Calculated properties

crystal, space group, functional, E_form [eV per atom], experiment
BaAgBi, "P63/mmc, no. 194", r2SCAN+rVV10, -0.79, -
Bi2MgTiO6, P21/c, r2SCAN, -2.23, -
ScSeBr, "Pmmn, no. 59", r2SCAN+rVV10, -1.96, -
CsNbCl6, "C2/c, no. 15", HSEsol, -1.65, -
CaBeH4, "Cmcm, no. 63", r2SCAN, -0.45, -
MnNi2, Fd-3m, PBE, -0.02, -
NaNbB4, "Cmmm, no. 65", PBE, 0.03, -
scheelite SrWO4, I41/a, r2SCAN+U, -2.83, "formation enthalpy = -1639 kJ/mol (298 K, Barin's thermochemical tables)"
Zr2Rh3Si, "R-3m, no. 166", r2SCAN, -0.94, -
TlZnPS4, "I222, no. 23", r2SCAN+rVV10, -0.55, -
NaBaW2O6, "P4/mmm, no. 123", r2SCAN, -2.44, -
Hf4NiIr3, "Amm2, no. 38", r2SCAN, -0.90, -